Within r2SCAN+rVV10, Bi$_{2}$S$_{3}$ in R$\bar{3}$m, no. 166 is found to have a pressure coefficient of the band gap dE_g/dP of -141 meV/GPa, a calculated ∂E$_{g}$/∂(ln V) of 4.38 eV, a calculated rate of change of the minimum vertical gap with the natural logarithm of volume of 4.38 eV and a bulk modulus (K) of 31.1 GPa. As measured, Bi2S3 (Pnma) has a bulk modulus of 38.9 GPa (powder, pressure-volume equation of state).